DFT results

- ScPdAuZn (F-43m, #216): MACE-MPA-0 (machine-learned potential) bulk modulus 102 GPa
- NbPd (Pmma, #51): DFT (PBEsol) bulk modulus 213 GPa
- Pb2Cd2S3Te (Cm, #8): PET-MAD-S 1.6 (machine-learned potential) bulk modulus 43 GPa
- CoCu2 (P-62m, #189): DFT (PBEsol) bulk modulus 181 GPa
- Be4TeS3 (Pm): MACE-MPA-0+D3(BJ) (machine-learned potential) bulk modulus 33 GPa
- CaMgBiCl (R-3m, #166): PBEsol+D3(BJ) bulk modulus 44 GPa
- InGaSb2 (Cm, #8): PET-OMat-S+D3(BJ) (machine-learned potential) bulk modulus 44 GPa
- Ba2HfS2Se2 (I4/mmm): PET-OMat-S (machine-learned potential) bulk modulus 52 GPa
- Cu2YGaS4 (I-4, #82): DFT (PBEsol) bulk modulus 78 GPa
- ZrPt2SSe5 (P3m1, #156): rVV10 bulk modulus 45 GPa
- In2SiSTe2 (P3m1, #156): DFT (PBEsol) (remark: doubtful: it relaxed to a cell whose proportions differ from the given one's by over 8%) bulk modulus 45 GPa
- Be2Mg3Se5 (R3m, #160): MACE-MPA-0 (machine-learned potential) bulk modulus 57 GPa
- Ti2TaAl5 (Pmmm, #47): MACE-MPA-0 (machine-learned potential) bulk modulus 135 GPa
- ZrMg2Ga (I4/mmm): PET-OMAD-S (machine-learned potential) bulk modulus 59 GPa
- TiVGe (Pmmn, #59): DFT (PBEsol) bulk modulus 164 GPa
- TaNb2S6 (Cm, #8): rVV10 bulk modulus 52 GPa
- MgY4Se7 (Cm, #8): DFT (r2SCAN) bulk modulus 65 GPa
- PdSn2 (Fm-3m, #225): DFT (r2SCAN) bulk modulus 91 GPa
- α-silver gallium oxide: DFT (PBEsol) bulk modulus 156 GPa [experiment: bulk modulus 172 GPa (delafossite, powder, high-pressure X-ray diffraction)]
- TaMnRu2 (P4/mmm): DFT (PBEsol) bulk modulus 254 GPa
- K2Li4BiSb (Pmm2): DFT (PBEsol) bulk modulus 17 GPa
- InGa6As4Sb3 (Cm, #8): MACE-MPA-0 (machine-learned potential) bulk modulus 49 GPa
- LaY2Ga (P4/mmm, #123): DFT (PBEsol) bulk modulus 43 GPa
- Li2H4O2BrI (Pmm2, #25): SevenNet-0+D3(BJ) (machine-learned potential) bulk modulus 26 GPa